Computed values

formula  space group  system  theory  result  measured
TiTaO4  I41md  -  r2SCAN+U  volume 11 Å³ per atom  -
Zr3O3N2  Cmcm, no. 63  -  DFT-HSE06  volume 14 Å³ per atom  -
GaPtHfLi  F-43m, no. 216  -  DFT-HSE06  magnetic moment 0.0 μB per atom  -
SrTi2O5  Cmcm  (021) surface  DFT-r2SCAN  surface energy 0.8 J/m²  -
TaLaO4  P21/c, no. 14  -  DFT-HSE06  computed band gap 5.5 eV  -
SnFeCuLiS4  I-4, no. 82  -  DFT-r2SCAN  largest atomic moment 3.26 μB; magnetisation 0.00 T; lead of parallel spins over the best other order -9 meV per magnetic atom  -
ZnCuYAs2  P3m1, no. 156  temperature: 300  DFT-r2SCAN  lattice thermal conductivity along c at 300 K by the Boltzmann equation in r2SCAN 1.55 W/(m K)  -
Ag2Ba  P6/mmm, no. 191  -  r2SCAN+rVV10  formation energy -0.3 eV per atom  -
Zr3SnO8  I-42m  (105) surface  DFT-r2SCAN  surface energy 1.5 J/m²  -
Al3YN4  P63mc, no. 186  -  DFT-r2SCAN  formation energy -1.5 eV per atom  -
WTi3  P21/m, no. 11  -  DFT-r2SCAN  volume 17 Å³ per atom  -
InGeTe3  P-31m, no. 162  -  r2SCAN+rVV10  lattice thermal conductivity along c at 300 K by the Boltzmann equation in r2SCAN 0.76 W/(m K); free path beyond which half of the heat is carried at 300 K by the Boltzmann equation in r2SCAN 35.7 nm; share of the heat-carrying phonons' scattering that is by four-phonon collisions at 300 K by the Boltzmann equation in r2SCAN 7.0 %  InGeTe3 (R-3): thermal conductivity 0.78 W/(m K) (polycrystal, 295 K, laser flash with Dulong-Petit heat capacity)
Sn2CuPt2  P-3m1, no. 164  -  r2SCAN+rVV10  spin polarisation of the current, negative for the minority spin 0.00 %; root-mean-square Fermi velocity 8.73 10⁵ m/s; lowest plasma frequency of any direction 4.29 eV; resistivity times mean free path 17.2 10⁻¹⁶ Ω m²; resistivity times mean free path, along the best axis 15.0 10⁻¹⁶ Ω m²; resistivity times mean free path, along the worst axis 24.3 10⁻¹⁶ Ω m²  -
AlCrB2O6  R-3, no. 148  temperature: 300  Boltzmann equation in r2SCAN+U  mean width of the phonons, as a share of their frequency, at 300 K by the Boltzmann equation in r2SCAN+U 0.56 %; share of the lattice thermal conductivity that is tunnelling between modes at 300 K by the Boltzmann equation in r2SCAN+U 0.75 %  -
AgPt2  P-3m1, no. 164  (01-14) surface plane  r2SCAN+rVV10  surface energy 2.0 J/m²  -
P4Se3  R3m, no. 160  -  DFT-HSE06  computed least direct gap 2.36 eV  -